Calculated properties

RuPtO4 in Cmmm, No. 65, under 2 GPa pressure / DFT-r2SCAN / maximum first-shell bond length around ruthenium: 1.976 Å / dilatation ΔV/V: -0.733 %
HfO2 in P42/nmc, -1.5% biaxial strain in the (110) plane / DFT-r2SCAN / lattice parameter along the a axis: 3.545 Å / cell parameter along the c axis: 5.096 Å / ρ: 10.92 g cm⁻³ / average nearest-neighbor distance ⟨dNN⟩: 2.051 Å / minimum first-shell coordination distance d_min of Hf: 2.051 Å / maximum first-shell bond length around hafnium: 2.332 Å [lab value: unstrained HfO2 (tetragonal, P42/nmc): density = 10 g/cm³]
tetragonal WO3 in P4/ncc, No. 130 / DSH / calculated E_gap: 3.01 eV [lab value: WO3 (P21/c): band gap = 2.7 eV (n-type)]
SnSi11 in P3m1, No. 156 / PET-MAD-S 1.6 (machine-learned potential) / atomic volume: 21.3 Å³ per atom
V2Te in P4/nmm, No. 129 / HSEsol / density of states N(E) averaged over approximately EF ± 0.4 eV: 0.561 states/eV per atom
Cu2ZnSnSe3Te in Cm, +2.4% biaxial strain in the (001) plane / DFT-HSE06 / E_strain: 6.014 meV per atom / average in-plane stress (tensile positive): 1.588 GPa
Sc5GaN6 in P2/m, No. 10 / PET-OMAD-S (machine-learned potential) (remark: without LO-TO splitting) / maximum zone-center phonon frequency (no LO-TO splitting): 668 cm^-1
La2Ni3Ge in P-6m2, No. 187, (0001) biaxial strain, ε = +0.5% / DFT (LDA) / atomic volume: 18.9 Å³ per atom
Mg2AgInS4 in I-42m, No. 121 / LDA+SOC / calculated E_gap: 1.50 eV
Ca2Zn3S5 in R3m, No. 160 / DFT-PBEsol / atomic volume: 23.0 Å³ per atom
Ca3Zn2Ga in P4/mmm, +1% biaxial strain in the (100) plane, other dimensions held / PET-OMAD-S (machine-learned potential) / E_strain: 1.217 meV per atom / average in-plane stress (tensile positive): 0.810 GPa
BaAs2 in P2_1/m, No. 11 / MACE-MPA-0 (machine-learned potential) (remark: doubtful: it relaxed to a cell whose proportions differ from the given one's by over 8%) / atomic volume: 30.1 Å³ per atom [lab value: BaAs2 (Pc): volume = 28.99 Å³/atom (diffraction)]
Zr2Pt2PbSi in R3m, No. 160 / PET-OMat-S (machine-learned potential) / bulk modulus K: 133 GPa
BaYLiAg in I4/mmm, No. 139 / DFT-PBEsol / longitudinal sound velocity vl (polycrystalline): 3.131 km s⁻¹ / transverse acoustic velocity vT in polycrystalline form: 1.717 km s⁻¹ / elastic-constant Debye temperature TD: 187.4 K
Fr2MoOI5 in I4mm / DFT-HSE06 (remark: not the ground state) / atomic volume: 45.6 Å³ per atom
ZrSiCSn in P3m1, No. 156 / LAK (remark: doubtful: it includes the strain energy of another functional's geometry) / E_f: 0.54 eV per atom